{"formula": "Mn2GeBr6", "sg": "P-31m", "xc": "LDA", "largest on-site spin moment [Bohr magnetons]": 4.218, "MCA energy (positive for easy-axis anisotropy) [meV per atom]": 0.011, "MAE per unit volume (positive for easy-axis anisotropy) [MJ/m³]": 0.069, "orbital moment m_orb of the most strongly magnetic element [Bohr magnetons]": 0.021}
{"formula": "bismuth iron oxide (BiFeO3)", "sg": "P4mm", "case": "+2.4% uniaxial deformation along [110]", "xc": "HSE06", "largest on-site spin moment [Bohr magnetons]": 4.086, "measured": "unstrained BiFeO3 (perovskite, R3c): ordered moment 3.7 μB (for Fe, neutron diffraction)"}
{"formula": "ScVO3", "sg": "P6_3/mmc", "xc": "r²SCAN+rVV10", "largest on-site spin moment [Bohr magnetons]": 1.894}
{"formula": "manganic oxide (Mn2O3)", "sg": "R-3c", "xc": "HSE06", "largest on-site spin moment [Bohr magnetons]": 3.532, "measured": "Mn2O3 (Pbca): ordered moment 4.2 μB (for Mn, 2 K, neutron powder diffraction)"}